Computed values

Task: estimate the DFT-HSE06 result for a nanosheet of tin diiodide (SnI<sub>2</sub>) (keeping the PbI<sub>2</sub> lattice).
Answer: valence band maximum below the vacuum level 6.64 eV

Task: estimate the PET-OMAD-S (machine-learned potential) result for wurtzite indium(III) nitride.
Answer: average volume per atom 15.5 Å³/atom
In experiments on it, the volume is 15.39 Å³/atom (diffraction).